Simulation summary

## FeCr₂O₄ (iron chromite) (Fd-3m)
PBE0 results
remark: in its own antiferromagnetic order
net magnetic moment: 0.00 μB/atom
experiment: saturation moment per atom = 0.12 μB (spinel)

## rock-salt SmS (Fm-3m), 4f electrons in the valence
DFT-LDA results
isotropic shear modulus: 51.2 GPa
isotropic Young's modulus: 124 GPa
isotropic Poisson's ratio: 0.216
elastic constant C11: 201 GPa
elastic constant C12: 8.8 GPa
elastic constant C13: 8.8 GPa
experiment: shear modulus = 36.5 GPa (NaCl type, polycrystal), Young's modulus = 88.18 GPa (NaCl type, polycrystal), Poisson's ratio = 0.208 (NaCl type, polycrystal), C11 = 122 GPa, C12 = 11 GPa (cubic)

## cubic vanadium monoxide
vdW-DF2 results
spin moment of V: 1.92 μB

## HoIr (Pm-3m)
optB86b-vdW results
lattice constant a: 3.382 Å
experiment: a = 3.383 Å (diffraction)

## rhombohedral indium monoselenide
LAK results
computed least direct gap: 0.75 eV
experiment: smallest direct gap = 1.35 eV (rhombohedral)

## ScSI (Pmmn), geometry optimized at the r²SCAN+rVV10 level
QSGW with the vertex results
computed band gap: 3.24 eV

## CuAu-type IrNb
DFT (PBEsol) results
elastic constant C33: 474 GPa
elastic constant C44: 147 GPa
elastic constant C66: 53.2 GPa

## TeCl₄ (tellurium tetrachloride) (C2/c)
HSE06 hybrid DFT results
remark: it relaxed far from the starting structure
computed least direct gap: 4.17 eV

## B2 ZnCu
r2SCAN+D4 results
elastic constant C33: 153 GPa
elastic constant C44: 103 GPa
elastic constant C66: 103 GPa
experiment: C44 = 82.4 GPa (bcc, single crystal, ordered)

## Sn₃Y₅ (P6₃/mcm)
BEEF-vdW results
volume: 28.7 Å³/atom
experiment: volume = 28.03 Å³/atom (diffraction)

## FeB-type LaSi (Pnma)
revPBE results
lattice constant a: 8.500 Å
lattice constant b: 4.032 Å
lattice constant c: 6.093 Å
experiment: a = 8.392, b = 3.999, c = 6.062 Å (X-ray diffraction, on the paper's own axes)

## rock-salt lead selenide
PBEsol, at 300 K with vibrations, on the crystal relaxed again in that results
volume: 28.9 Å³/atom
experiment: volume = 28.71 Å³/atom (diffraction)

## NaCl-type strontium selenide
rev-vdW-DF2 results
bulk modulus: 44 GPa
experiment: bulk modulus = 45 GPa

## GaCl3 (C2/m)
PBE+D3 results
lattice constant a: 12.019 Å
lattice constant b: 6.903 Å
lattice constant c: 7.032 Å
cell angle β: 125.63 degrees

## Pt (Fm-3m)
BLYP results
bulk modulus: 199 GPa
experiment: bulk modulus = 275.3 GPa

## CsCl-type thallium bromide (Pm-3m)
HSE06+D3 results
computed least direct gap: 2.42 eV
experiment: smallest direct gap = 3.02 eV (CsCl structure, 4.2 K, X6+ to X6-)

## CuBa₂TeO₆ (C2/m)
r2SCAN+D4 results
remark: in its own antiferromagnetic order
net magnetic moment: 0.00 μB/atom

## Al₂Co₃Si₃O₁₂ garnet
r2SCAN+D3 results
remark: D3 may have made this false
volume: 9.3 Å³/atom
experiment: volume = 9.41 Å³/atom (diffraction)

## SnCu₂Tl₂S₄ (Ibam)
HSE06 hybrid DFT results
lattice constant a: 5.388 Å
lattice constant b: 11.495 Å
lattice constant c: 13.635 Å
experiment: a = 5.379, b = 11.268, c = 13.413 Å (175 K, diffraction, on the paper's own axes)

## CuHgSe₂O₆ (P2₁/c)
AM05 results
remark: it relaxed far from the starting structure
spin moment of Cu: 0.56 μB

## chromium germanium carbide MAX phase
r2SCAN0 results
volume: 12.4 Å³/atom

## Na₆Si₃OS₈ (P2₁/c)
revPBE results
volume: 24.2 Å³/atom

## α-cobalt(II) iodide (P-3m1)
rVV10 results
spin moment of Co: 1.34 μB

## tetragonal silver gallium sulfide
HSEsol results
remark: of the electrons alone, at long wavelengths
refractive index: 2.43
birefringence: 0.0486
experiment: refractive index = 2.4 (chalcopyrite, mid-infrared), size of the birefringence = 0.054 (ne < no)

## L12 Pd₃Fe (Pm-3m)
DFT (PBE) results
volume: 14.7 Å³/atom

## OsAl2 (I4/mmm)
r2SCAN0 results
lattice constant a: 3.136 Å
lattice constant c: 8.275 Å
experiment: a = 3.162, c = 8.302 Å

## calcium magnesium orthosilicate olivine
r2SCANh results
elastic constant C33: 237 GPa
elastic constant C44: 65.3 GPa
elastic constant C66: 53.3 GPa

## GdVO4 (I41/amd)
r2SCAN+D4 results
remark: in its own antiferromagnetic order
net magnetic moment: 0.00 μB/atom

## SrO₂ (strontium peroxide) (I4/mmm)
PBE+D3 results
volume: 14.0 Å³/atom
experiment: volume = 13.76 Å³/atom (diffraction)

## Na2In2SiS6 (Cc), on the r2SCAN structure
evGW0 results
computed band gap: 4.39 eV
experiment: band gap = 3.27 eV (monoclinic)

## delafossite CuInO2 (R-3m)
revPBE results
remark: the highest of several in any direction
LO phonon at Γ: 646 cm⁻¹

## Sn₂LiAs₂ (R-3m)
optB86b-vdW results
lattice constant a: 4.013 Å
lattice constant c: 25.257 Å